- SnSe2 [R-3m]: sX-LDA calculated band gap E_g 0.65 eV; vs observed: SnSe2 (P-3m1): band gap 1.0 eV
- Cu2Rh5 [#71], uniaxial [001] strain of -1.2%: HSE12s calculated band gap E_g 0.00 eV
- TiSiC2 [#26]: PBEsol+DMFT calculated band gap E_g 0.59 eV
- C8H5BrN2O6 [#2]: HSE06+D3(BJ) calculated band gap E_g 3.67 eV
- TiTaFeCo [F-43m], -1% biaxial strain in the (001) plane: r2SCAN+SOC calculated band gap E_g 0.00 eV
- SnO2 [#87], [100], [001] shear strain component = +1.12%: GW (G0W0@r2SCAN) calculated band gap E_g 3.85 eV; vs observed: unstrained SnO2 (tetragonal, P42/mnm): band gap 3.6 eV
- VPd6In [P4/mmm], at 5 GPa: hybrid DFT (HSE06) calculated band gap E_g 0.00 eV
- double perovskite CrSr2SbO6 [#12], magnetic ordering: 120° spiral: hybrid DFT (HSE06) calculated band gap E_g 3.44 eV
- Sn2Mn3 [#62], (001) plane strained biaxially by -2.25%, remaining dimensions unchanged: HSE12 calculated band gap E_g 0.00 eV
- PdMoTiSi3 [#38], keeping the TiMoNiSi3 lattice: OFR2 calculated band gap E_g 0.00 eV
- Bi2MgCaRb2 [#115]: hybrid DFT (HSE06) calculated band gap E_g 1.06 eV
- Ga2Zn2YLa [#164], keeping the SrYZn2Ga2 lattice: DFT (LDA) calculated band gap E_g 0.00 eV
- Ga8AsP3Sb4 [C2], on the lattice of Al8AsP3Sb4: PBE0-1/3 calculated band gap E_g 2.48 eV
- IrCaP [#26]: hybrid DFT (HSE06) calculated band gap E_g 0.00 eV
- SnTeS4 [#2], under biaxial strain of +1% in the (100) plane: TASK calculated band gap E_g 1.47 eV
- HfOI2 [#160], at a pressure of 0.5 GPa: DFT (r2SCAN) calculated band gap E_g 1.36 eV
- InCuHf [#189], (0001) plane strained biaxially by +1.5%, remaining dimensions unchanged: WC calculated band gap E_g 0.00 eV
- SnHgAg2STe3 [#8], (010) plane strained biaxially by +1.6%, remaining dimensions unchanged: OFR2 calculated band gap E_g 0.00 eV
- Zn3Be2S5 [#160], at a pressure of 2.5 GPa: DFT (r2SCAN) calculated band gap E_g 3.16 eV
- SiCl4 [#217], at a pressure of 1.5 GPa: GW (G0W0@HSE06) calculated band gap E_g 9.26 eV
- Zn5NiTi2 [#139], (110) plane strained biaxially by +1%, remaining dimensions unchanged: DFT (PBEsol) calculated band gap E_g 0.00 eV
- Hg3PbSe3Te [#25]: TM calculated band gap E_g 0.59 eV
- SrBaSbI [#160]: DSH calculated band gap E_g 2.15 eV
- TiCdMg2 [P4/mmm]: hybrid DFT (HSE06) calculated band gap E_g 0.00 eV
- LuCsO2 [#166]: DFT (LDA) calculated band gap E_g 2.13 eV
- C17H10N5O8S4 [#2]: HSE12s calculated band gap E_g 0.92 eV
- SnTaTiS6 [#8], keeping the HfTaSnS6 lattice: hybrid DFT (HSE06) calculated band gap E_g 0.00 eV
- Mo2Ti2WC5 [#160], under biaxial strain of -2.4% in the (0001) plane: MS0 calculated band gap E_g 0.00 eV
- C4H10Se [#4], at a pressure of 3 GPa: HSE06+D3(BJ) calculated band gap E_g 4.45 eV
- β-MoAg2O4: hybrid DFT (HSE06) calculated band gap E_g 3.65 eV; vs observed: optical gap 3.38 eV (the highest of five samples, the lowest being 3.30 eV, at an unstated temperature, by diffuse reflectance, on a powder)
- LuSiO [#166]: hybrid DFT (HSE06) calculated band gap E_g 1.28 eV
- WRb4O5 [#79], keeping the Cs4WO5 lattice: AM05 calculated band gap E_g 2.21 eV